Simulation summary

DFT-r2SCAN run on Cs₂Ca₅ClF₁₁ [Cmmm] finished: atomic volume = 17.5 Å³ per atom
DFT-r2SCAN run on Sr₂Ge₂Si [Cmcm] finished: atomic volume = 25.9 Å³ per atom
DFT-r2SCAN run on PtInSi₂ [Cmce] finished: atomic volume = 18.4 Å³ per atom
r2SCAN+rVV10 run on NaCdBi [P4/nmm] finished: atomic volume = 28.3 Å³ per atom
r2SCAN+rVV10 run on CuN₃ [I4₁/amd] finished: atomic volume = 11.4 Å³ per atom
r2SCAN+rVV10 run on CrFe₃As₃ [C2/m] finished: atomic volume = 14.8 Å³ per atom
r2SCAN+rVV10 run on SnNbSe4 [P2/m] finished: atomic volume = 24.1 Å³ per atom
r2SCAN+rVV10 run on MgMoF₈ [P3̄] finished: atomic volume = 12.9 Å³ per atom
DFT-r2SCAN run on NiB₈ [C2/m] finished: atomic volume = 7.4 Å³ per atom
r2SCAN+rVV10 run on CuMgAlTe₃ [Cc] finished: atomic volume = 29.1 Å³ per atom
DFT-r2SCAN run on α-B₂O₃ finished: atomic volume = 9.2 Å³ per atom; vs expt.: volume = 9.05 Å³/atom (diffraction)
r2SCAN+rVV10 run on Mg₅CrAs₄ [P3̄m1] finished: atomic volume = 20.6 Å³ per atom
r2SCAN+rVV10 run on Cr₂InAs₃ [P6̄m2] finished: atomic volume = 18.5 Å³ per atom
r2SCAN+rVV10 run on B6P [Cmce] finished: atomic volume = 9.1 Å³ per atom
DFT-HSE06 run on Cs₂TlInS₄ [I4̄] finished: atomic volume = 33.5 Å³ per atom
r2SCAN+rVV10 run on LaTh2As3Te [P212121] finished: atomic volume = 26.8 Å³ per atom